Task: estimate the PBEsol+D3(BJ) result for tetragonal Ag2Se in I4/mmm (+1% biaxial strain in the (001) plane, other dimensions held).
Answer: calculated VBM–CBM gap 0.00 eV
As measured, unstrained Ag2Se (P212121) has a band gap of 0.2 eV (polycrystal).